Simulation summary

r²SCAN run on AlNbO3 [P-6m2], (10-12) surface (remark: may be polar) finished: surface energy = 2.23 J m⁻²
r²SCAN run on L12 LaSn3 [Pm-3m], (110) surface finished: E_vac − E_F = 3.85 eV
r2SCAN+rVV10 run on NO2F [P-1] finished: V/N = 12.8 Å³/atom
Boltzmann equation in r2SCAN run on AlCl3 [Fddd], temperature: 300 finished: avg. lattice thermal conductivity (LTC) at 300 K with the r2SCAN meta-GGA = 4.3 W/(m K), lattice thermal conductivity along the least conductive direction at 300 K (BTE, r2SCAN) = 2.87 W/(m K), max/min LTC anisotropy at 300 K (DFT-r2SCAN + BTE) = 1.82, mean phonon Γ/ω at 300 K (r2SCAN BTE) = 2.14 %, relative coherence contribution to the lattice thermal conductivity at 300 K (BTE, r2SCAN) = 8.78 %
the Boltzmann equation for a metal (r2SCAN, scaled by Ziman's formula, with PBEsol's spin-orbit correction) run on Ta2AlC MAX phase [P63/mmc], spin-orbit: if heavy finished: ρ_ph(77 K) from Ziman's formula (r2SCAN, with any SOC correction) = 2.11 μΩ cm
r²SCAN run on TlIn8Pb2 [C2/m] finished: ΔE_f = 0.02 eV/atom
r²SCAN run on BaS3 [P-421m] finished: magnetic moment per atom = 0.00 Bohr magnetons per atom
G0W0@r2SCAN (with r2SCAN's spin-orbit coupling added) run on cinnabar HgTe [P3121] finished: theoretical spin-orbit-corrected G0W0 minimum direct gap = 1.01 eV, theoretical energy difference between the lowest direct and fundamental quasiparticle gaps (G₀W₀ including spin–orbit coupling) = 0.07 eV
r2SCAN's bands fitted to HSE06's (with spin-orbit coupling) run on LiZr2Rh2CuSn2 [R3m], temperature: 600, bands: hse06, carriers: holes, doping: 19 finished: E_g of the adopted band structure in HSE06 with spin-orbit interaction = 0.69 eV
HSE06 with spin-orbit coupling where it matters, at 300 K run on Li6Mg2SnS6 [R-3] finished: HSE06 hole DOS mass = 5.28 m_e
PBEsol, with HSE06's band energies run on ZnAl2GeSb4 [I-42m], carriers: both finished: hole transport lifetime τ_tr = 150 fs, thermopower magnitude at a hole density of 10¹⁸ cm⁻³ from the same model = 370 uV/K, acoustic scattering fraction of the p-type resistivity ρ_ac/ρ (nearest 5%) = 30 %, m*_DOS,h (HSE06 bands) = 0.49 m_e, ambipolar electron-hole mobility = 926 cm² V⁻¹ s⁻¹
r2SCAN+U run on orthorhombic GdFeO3 finished: ΔE_f = -2.81 eV/atom [experiment: formation enthalpy -1370 kJ/mol (compiled experimental thermochemistry)]
r2SCAN with the coupling to phonons run on LaBi2 [Cmce] finished: electronic specific heat coefficient γ calculated with r2SCAN = 3.15 mJ/(mol K²)
r2SCAN+U run on VOF [P21/m] finished: magnetic moment per atom = 0.67 Bohr magnetons per atom
r²SCAN run on Cs4MgZn5Te8 [P-42m] finished: magnetic moment per atom = 0.00 Bohr magnetons per atom
r2SCAN+U run on MgCo2MnO6 [R3] finished: largest atomic magnetic moment = 2.64 μ_B, saturation magnetization = 0.00 T, energy advantage of parallel spin alignment over the best alternative arrangement = -8.5 meV per magnetic atom